Computed values

crystal  space group  case  theory  remark  result  observed
Cs4BaAs2  C2/c  -  PBE  -  calculated density 3.82 g cm⁻³; decomposition energy (negative if stable) 8 meV atom⁻¹; cohesive energy Ec 2.00 eV atom⁻¹; DOS at EF 0.09 per eV per atom  -
ScNi2Ge  R-3m  -  r2SCAN  -  E_form -0.55 eV atom⁻¹  -
Fe2VO5  P-1  -  r2SCAN  -  maximum on-site magnetic moment 3.63 μB; magnetization 0.00 T; energy of the lowest non-ferromagnetic order relative to the ferromagnetic state -98 meV per magnetic atom  -
Co3InGe2  P6/mmm  -  r2SCAN  -  bulk modulus B 162 GPa  -
Cs4Ge3Br12  R-3m  -  HSE06  -  theoretical band gap 1.01 eV  -
V2GaB  Cmcm  -  r2SCAN  -  calculated density 6.60 g cm⁻³; decomposition energy (negative if stable) 155 meV atom⁻¹; cohesive energy Ec 5.05 eV atom⁻¹; DOS at EF 0.73 per eV per atom  -
EuAu2Ga2  I4/mmm  -  r2SCAN  -  total magnetic moment per atom 0.00 μB per atom  -
Y3Ga4  Immm  -  PBE  -  total magnetic moment per atom 0.00 μB per atom  -
RbCuF3  Pm-3m  -  r2SCAN  -  total magnetic moment per atom 0.20 μB per atom  -
KKrTeF7  Cmcm  -  HSE06  -  theoretical direct band gap 5.20 eV  -
NaLuO2  R-3m  -  G0W0@r²SCAN (with r²SCAN's spin-orbit coupling added)  -  theoretical Eg^dir (G0W0+SOC) 6.29 eV; theoretical energy difference between the lowest direct and fundamental quasiparticle gaps (G₀W₀ including spin–orbit coupling) 0.00 eV  -
MgNbVB6  P-6m2  -  r2SCAN  -  E_form -0.58 eV atom⁻¹  -
W3MoC4  P-6m2  -  PBE  -  cell volume per atom 10.5 Å^3/atom  -
tetragonal BaZn2As2  -  -  r²SCAN+rVV10  -  cell volume per atom 22.6 Å^3/atom  BaZn2As2 (Pnma): volume = 23.19 Å³/atom (diffraction)
MgMn2Ni6  Fmmm  -  r²SCAN+rVV10  -  calculated density 7.65 g cm⁻³; decomposition energy (negative if stable) 135 meV atom⁻¹; cohesive energy Ec 4.31 eV atom⁻¹; DOS at EF 0.66 per eV per atom  -
RbW2I2Br5  Fdd2  -  r²SCAN+U  -  E_form -0.78 eV atom⁻¹  -
Na3GdBr6  R-3  -  r2SCAN  the magnetic order is undecided  maximum on-site magnetic moment 6.97 μB; magnetization 0.26 T; energy of the lowest non-ferromagnetic order relative to the ferromagnetic state 0.0 meV per magnetic atom  -
alpha-FeF3  -  transition: Néel  r²SCAN+U fit to orders, Monte Carlo  -  Néel temperature from energy mapping 378 K  Néel temperature = 365 K (weak ferromagnet)
Ba2ThP2S  P63/mmc  -  r²SCAN+rVV10  -  cell volume per atom 30.6 Å^3/atom  -
Rb2Mn3F12  R-3m  -  r²SCAN+U  -  cell volume per atom 15.0 Å^3/atom  -
Ni2Ga  P63/mmc  -  PBE  -  calculated density 8.69 g cm⁻³; decomposition energy (negative if stable) 24 meV atom⁻¹; cohesive energy Ec 4.36 eV atom⁻¹; DOS at EF 0.42 per eV per atom  -
Ba4AlSbO8  Cmmm  -  G0W0 with spin-orbit coupling  -  theoretical band gap 5.08 eV  -
CaCu5-type YNi5  -  -  PBE  -  E_form -0.33 eV atom⁻¹  formation enthalpy = -204.6 kJ/mol (298 K, experimental value quoted from Pasturel et al.)
LiFeP  P4/nmm  -  r2SCAN  -  calculated density 3.70 g cm⁻³; decomposition energy (negative if stable) -35 meV atom⁻¹; cohesive energy Ec 3.81 eV atom⁻¹; DOS at EF 0.11 per eV per atom  -